Formula; Space group; Case; Method; Remark; Result; experimental value
Ir₃Co; R3̄m, #166; (112̄0)-oriented surface, film thickness 4.0 Å; DFT (PBEsol); -; magnetization M 0.36 μB/atom; -
Sc₂RuGeSi; C2/m, #12; (010)-oriented surface, film thickness 6.1 Å; HISS; -; near-Fermi-level density of states (DOS, window half-width ≈ 0.2 eV) 0.443 states/eV per atom; -
NiZnAs; P4/nmm, #129; (001)-oriented surface, film thickness 11.0 Å; DFT-LDA; doubtful: it includes the strain energy of another functional's geometry; γ_surf 1.14 J/m2; -
KTl₄Br₅; Immm, #71; point defect S_Br (site 1 of 3), on 1 of 15 sublattice sites; PET-MAD-S 1.6 (machine-learned potential); -; substitution energy 2.00 eV; -
beta-WP₂; -; point defect Al_W, 25% Al doping; r2SCAN+rVV10; -; near-Fermi-level density of states (DOS, window half-width ≈ 0.4 eV) 0.271 states/eV per atom; -
monoclinic HfSe3 (hafnium triselenide); P21/m; rhenium replacing selenium (site 1 of 3), 1 in 24; SG4; doubtful: it includes the strain energy of another functional's geometry; substitution energy 1.93 eV; -
Ba₅Ca; Amm2, #38; neutral point defect Ca_Ba (site 1 of 5), 36-atom simulation cell; HSE06 hybrid DFT; -; near-Fermi-level density of states (DOS, window half-width ≈ 0.4 eV) 1.359 states/eV per atom; -
Sr₃Pd₇Ag₂; C2/m, #12; point defect Au_Ag, on 1 of 6 sublattice sites; r2SCAN meta-GGA; -; near-Fermi-level density of states (DOS, window half-width ≈ 0.4 eV) 0.379 states/eV per atom; -
RhNiAl₂; -; (110) surface slab, ≈12 Å thick, Al → Ga substitution at the outermost Al sites; r2SCAN meta-GGA; -; WF 4.86 eV; -
Sr₂ScO₃F; P4/nmm, #129; (100)-oriented surface, film thickness 4.0 Å; r2SCAN+D3(BJ)-ATM; doubtful: it includes the strain energy of another functional's geometry; γ_surf 0.92 J/m2; -
NdNi₂P₂; I4/mmm, #139; -; r2SCAN meta-GGA; -; magnetization M 0.62 μB/atom; -
In5Al2As4Sb3; Cm; neutral Al vacancy (next to 3 As and 1 Sb), 28-atom cell, from the pure elements; MACE-MPA-0 (machine-learned potential); -; formation energy E_f 2.05 eV; -
V₂AlC; -; (112̄0) surface slab, ca. 7 Å thick, in the ordered crystal's own setting, outermost Al sites occupied by In; HISS; -; calculated VBM–CBM gap 0.00 eV; -
Hf₃Cd₂HgGa₆; C2/m, #12; -; MACE-MPA-0 (machine-learned potential); -; volume per atom 18.4 Å^3/atom; -
PdNi₃B₂; Fmm2, #42; -; r2SCAN meta-GGA; -; volume per atom 9.4 Å^3/atom; -
SrCaN₄; C2, #5; point defect Eu_Sr, on 1 of 4 sublattice sites; r2SCAN meta-GGA; -; "spin polarization near the Fermi level 1.19 %; M_tot per cell 6.194 μB; largest local spin magnetic moment μ_spin 6.529 μB"; -
PdPb₂; I4/mcm, #140; -; DFT (PBEsol); -; "second-order elastic constant C33 117.2 GPa; second-order elastic constant C44 15.86 GPa; Poisson's ratio from the Hill-averaged bulk and shear moduli 0.374; speed of sound (longitudinal, polycrystalline) 2.954 km s⁻¹; transverse acoustic velocity v_T in polycrystalline form 1.327 km s⁻¹; elastic Debye temperature θ_D 156.9 K"; Debye temperature 152 K (calorimetric, low-temperature specific heat)
chalcopyrite AgAlSe₂; -; point defect S_Se, on 1 of 16 sublattice sites; r2SCAN meta-GGA; -; "calculated largest energy gap near the Fermi level 1.826 eV; calculated energy gap between occupied and unoccupied states 1.826 eV"; undoped AgAlSe2 (I-42d): band gap 2.5 eV
NaO; P6₃/mmc, #194; point defect N_O, on 1 of 16 sublattice sites; r2SCAN meta-GGA; -; substitution energy 3.47 eV; -
D019 TiAl₃; -; neutral point defect Ti_Al, 48-atom simulation cell; HSE06 hybrid DFT; -; near-Fermi-level density of states (DOS, window half-width ≈ 0.4 eV) 0.389 states/eV per atom; -
Sn3Ge3Si2; Pm; -; HSE06 hybrid DFT; -; near-Fermi-level density of states (DOS, window half-width ≈ 0.4 eV) 0.024 states/eV per atom; -
Pt2Ni3CuAl6; Cm; Ga substituting for Pt (next to 8 Al, 1 Cu, 4 Ni and 1 Pt), 1 in 6; HISS; -; near-Fermi-level density of states (DOS, window half-width ≈ 0.4 eV) 0.181 states/eV per atom; -
Ta2WVS8; P3m1; -; PBEsol+DMFT; -; "largest paramagnetic-state d-shell local moment at long times 0.554 μB; maximum instantaneous local moment of a d shell 1.830 μB"; -
Ti₈N₄O; P4̄m2, #115; neutral point defect Vac_Ti (next to 1 N and 2 O), 26-atom simulation cell, with respect to the elemental phases; vdW-DF-cx; doubtful: it includes the strain energy of another functional's geometry; formation energy E_f 2.91 eV; -
SrPtAl2Si; I4mm; (100) surface, 12.6 Å film; HSE06 hybrid DFT; -; near-Fermi-level density of states (DOS, window half-width ≈ 0.2 eV) 0.296 states/eV per atom; -
HfZrSSe₃; P2/m, #10; point defect Cl_Se (site 2 of 3), on 1 of 12 sublattice sites; TASK; doubtful; "M_tot per cell 0.333 μB; largest local spin magnetic moment μ_spin 0.068 μB"; -
Rb₂K₂RhO₄; C2/m, #12; point defect Cr_Rh, on 1 of 4 sublattice sites; DFT (PBEsol); doubtful: the moment doesn't fit the electron count, so bands are partly filled on this k-mesh; "calculated largest energy gap near the Fermi level 0.473 eV; calculated energy gap between occupied and unoccupied states 0.000 eV"; -
CsKAs2F8; C2; -; r2SCAN meta-GGA; -; ΔE_f -2.58 eV per atom; -
InGaS₃; Cmc2₁, #36; two-dimensional crystal, number of layers: 2; r2SCAN+D3(BJ); -; electron effective mass 0.30 mₑ; -
Hg₂Zn₅S₆Te; R3m, #160; -; r2SCAN+D3(BJ)-ATM; -; calculated energy gap between occupied and unoccupied states 0.045 eV; -
La₂O₃; R3̄c, #167; -; MACE-MPA-0 (machine-learned potential); -; "second-order elastic constant C44 35.20 GPa; Poisson's ratio from the Hill-averaged bulk and shear moduli 0.331; speed of sound (longitudinal, polycrystalline) 4.960 km s⁻¹; transverse acoustic velocity v_T in polycrystalline form 2.491 km s⁻¹; elastic Debye temperature θ_D 318.3 K"; La2O3 (P-3m1): Debye temperature 433 K
Sr4Ag; Fdd2; -; HSE06 hybrid DFT; -; calculated VBM–CBM gap 0.00 eV; -